Simulation summary

In the lab, HfO2 (P21/c) shows a volume of 11.53 Å³/atom (diffraction). At the r²SCAN level, HfO2 in P-3m1 (no spin) shows a volume per atom of 14.6 Å³/atom.
At the r²SCAN level, Cu2Ga2O5 in P-1 shows a volume per atom of 10.5 Å³/atom.
According to r2SCAN+rVV10, Th2IrH3O2 in Immm has a volume per atom of 12.3 Å³/atom.
At the r²SCAN level, Pd5Si2F2 in P-1 shows a volume per atom of 14.5 Å³/atom.
In experiments on Sb2O3 (Fd-3m), the volume is 17.10 Å³/atom (diffraction). According to r²SCAN, Sb2O3 in Fd-3m has a volume per atom of 18.0 Å³/atom.
According to r²SCAN, Li6Ca14P6SI14 in P-3 has a volume per atom of 29.3 Å³/atom.
Experimentally, VTe (P63/mmc) has a volume of 20.61 Å³/atom (diffraction). According to r2SCAN+rVV10, NiAs-type VTe in P63/mmc has a volume per atom of 22.7 Å³/atom.
At the r2SCAN+rVV10 level, SbSe3 in P2_1/m shows a volume per atom of 27.5 Å³/atom.
According to r2SCAN+rVV10, ZnSnO in Cm has a volume per atom of 17.3 Å³/atom.
According to r2SCAN+rVV10, RhInSb2 in Immm has a volume per atom of 25.6 Å³/atom.
According to r²SCAN, Sc9C2S8 in P-1 has a volume per atom of 17.4 Å³/atom.
At the r2SCAN+rVV10 level, LaSc2NbS6 in P2_1/c shows a volume per atom of 21.2 Å³/atom.